Mg1 O9 Sr3 Ta2 (space group P-3m1) was studied in DFT (r2SCAN) (remark: without LO-TO splitting), where its ω_max(Γ) equals 878 cm⁻¹.

ferroelectric LiTaO3 was studied in DFT (r2SCAN) (remark: without LO-TO splitting), where its ω_max(Γ) equals 917 cm⁻¹.

MgZnS2 (space group P-4m2) was studied in r2SCANh (remark: without LO-TO splitting), where its ω_max(Γ) equals 352 cm⁻¹.

Cu2 S1 Se3 Si1 Zn1 (space group Cm) was studied in r2SCANh (remark: without LO-TO splitting), where its ω_max(Γ) equals 468 cm⁻¹.

Cu1 O2 Rb1 (space group Cmcm) was studied in r2SCANh (remark: without LO-TO splitting), where its ω_max(Γ) equals 705 cm⁻¹.

Na2 O4 Si1 Zn1 (space group Pc) was studied in DFT (r2SCAN) (remark: without LO-TO splitting), where its ω_max(Γ) equals 959 cm⁻¹.

Within r2SCAN+rVV10, Mg4 Se1 Te3 (space group P-4m2) (remark: without LO-TO splitting) is found to have an ω_max(Γ) of 299 cm⁻¹.

Ag2 Ca1 Se4 Si1 (space group I222) was studied in r2SCANh (remark: without LO-TO splitting), where its ω_max(Γ) equals 416 cm⁻¹.

palmierite-type Ba3Nb2O8 was studied in r2SCANh (remark: without LO-TO splitting), where its ω_max(Γ) equals 870 cm⁻¹.

Within DFT (r2SCAN), Zr3GeO8 (space group I-42m) (remark: without LO-TO splitting) is found to have an ω_max(Γ) of 756 cm⁻¹.

Ca1 O8 V3 (space group P2_1/m) was studied in PBEsol+U (remark: without LO-TO splitting), where its ω_max(Γ) equals 962 cm⁻¹.

Ca2 La1 O6 Ta1 (space group Pc) was studied in r2SCANh (remark: without LO-TO splitting), where its ω_max(Γ) equals 766 cm⁻¹.

Within r2SCANh, Nb1 O4 Zr1 (space group C2/m) (remark: without LO-TO splitting) is found to have an ω_max(Γ) of 833 cm⁻¹.

Within hybrid DFT (HSE06), Au1 O6 Sm3 (space group P-1) (remark: without LO-TO splitting) is found to have an ω_max(Γ) of 657 cm⁻¹.

Cu2 Gd1 O8 Sr2 Ta1 (space group I4/mcm) was studied in r2SCAN+U (remark: without LO-TO splitting), where its ω_max(Γ) equals 892 cm⁻¹.

Within HSEsol, Al1 P1 Se1 Zn1 (space group R3m) (remark: without LO-TO splitting) is found to have an ω_max(Γ) of 447 cm⁻¹.

Within r2SCANh, NaGaGe2O6 (space group C2/c) (remark: without LO-TO splitting) is found to have an ω_max(Γ) of 952 cm⁻¹.

Within DFT (r2SCAN), BaSrLuBiO6 (space group Pc) (remark: without LO-TO splitting) is found to have an ω_max(Γ) of 675 cm⁻¹.

Within r2SCAN+rVV10, Dy1 In1 O3 (space group Pnma) (remark: without LO-TO splitting) is found to have an ω_max(Γ) of 637 cm⁻¹.

Al2SeS2 (space group I41md) was studied in r2SCAN+rVV10 (remark: without LO-TO splitting), where its ω_max(Γ) equals 509 cm⁻¹.

O8 Pb2 Ti3 (space group C2/m) was studied in r2SCANh (remark: without LO-TO splitting), where its ω_max(Γ) equals 698 cm⁻¹.

Hg2 Mg3 Se5 (space group I-4m2) was studied in DFT (r2SCAN) (remark: without LO-TO splitting), where its ω_max(Γ) equals 316 cm⁻¹.

geikielite (MgTiO3) was studied in PBE0 (remark: without LO-TO splitting), where its ω_max(Γ) equals 728 cm⁻¹. As measured, MgTiO3 (R-3) has a highest zone-centre phonon of 714 cm⁻¹ (powder, 293 K, Raman spectroscopy).

Fe4Ti2O9 (space group Cc) was studied in r2SCAN+U (remark: without LO-TO splitting), where its ω_max(Γ) equals 732 cm⁻¹.

Within r2SCAN+D4, GeSiSe3 (space group C2/m) (remark: without LO-TO splitting) is found to have an ω_max(Γ) of 494 cm⁻¹.

Li1 O2 Ta1 (space group P6_3/mmc) was studied in r2SCANh (remark: without LO-TO splitting), where its ω_max(Γ) equals 706 cm⁻¹.

chalcopyrite MgSiAs2 was studied in HSEsol (remark: without LO-TO splitting), where its ω_max(Γ) equals 409 cm⁻¹.

Within DFT (r2SCAN), ScAlCO (space group P63mc) (remark: without LO-TO splitting) is found to have an ω_max(Γ) of 829 cm⁻¹.

Within hybrid DFT (HSE06), Mo1 O4 Sr1 (space group C2/m) (remark: without LO-TO splitting) is found to have an ω_max(Γ) of 987 cm⁻¹. Experimentally, Mo1 O4 Sr1 (I41/a) has a highest zone-centre phonon of 888 cm⁻¹ (spontaneous Raman).

Within hybrid DFT (HSE06), Hg1 O5 Zr2 (space group Cmcm) (remark: without LO-TO splitting) is found to have an ω_max(Γ) of 713 cm⁻¹.

Be1 Ge2 Mg1 P4 (space group I-4) was studied in B3LYP (remark: without LO-TO splitting), where its ω_max(Γ) equals 507 cm⁻¹.

Li3 Sb1 Se4 (space group Pmn2_1) was studied in r2SCANh (remark: without LO-TO splitting), where its ω_max(Γ) equals 370 cm⁻¹.